Computed values

With PET-MAD-S 1.6 (machine-learned potential), we obtain for Ga3NPAs (space group Imm2) (remark: without LO-TO splitting) a highest phonon wavenumber at q = 0 (without LO–TO splitting) of 488 cm-1.

Calculations on WSSe (space group P-3m1) (uniaxially strained by +2.4% along [1-100]) with GFN1-xTB (tight binding) (remark: without LO-TO splitting) yield a highest phonon wavenumber at q = 0 (without LO–TO splitting) of 421 cm-1. Experimentally, WSSe (Janus 2H-type monolayer, P3m1) has a highest zone-centre phonon of 423 cm⁻¹ (monolayer, 10 K, Raman).

Calculations on CuAu-ordered In0.5Ga0.5Sb (+2% strain along [110], no Poisson relaxation) with PET-OMat-S (machine-learned potential) (remark: without LO-TO splitting) yield a highest phonon wavenumber at q = 0 (without LO–TO splitting) of 185 cm-1.

With PET-OMAD-S (machine-learned potential), we obtain for AgBGe (space group P63/mmc) (remark: without LO-TO splitting) a highest phonon wavenumber at q = 0 (without LO–TO splitting) of 661 cm-1.

Calculations on Ba2PbHfO6 (space group P4/mmm) with SevenNet-0 (machine-learned potential) (remark: without LO-TO splitting) yield a highest phonon wavenumber at q = 0 (without LO–TO splitting) of 684 cm-1.

With PBE, we obtain for rock salt SiC (space group Fm-3m) (+3.6% strain along [111], no Poisson relaxation) (remark: without LO-TO splitting) a highest phonon wavenumber at q = 0 (without LO–TO splitting) of 333 cm-1. Experimentally, unstrained SiC (3-layer polytype, F-43m) has a highest zone-centre phonon of 795 cm⁻¹ (Raman).

Calculations on YAlO3 (space group R-3c) with PBE (remark: without LO-TO splitting) yield a highest phonon wavenumber at q = 0 (without LO–TO splitting) of 738 cm-1.

Calculations on tetragonal TiH2 (-1.6% equibiaxial strain in (001)) with PBEsol (remark: without LO-TO splitting) yield a highest phonon wavenumber at q = 0 (without LO–TO splitting) of 1347 cm-1.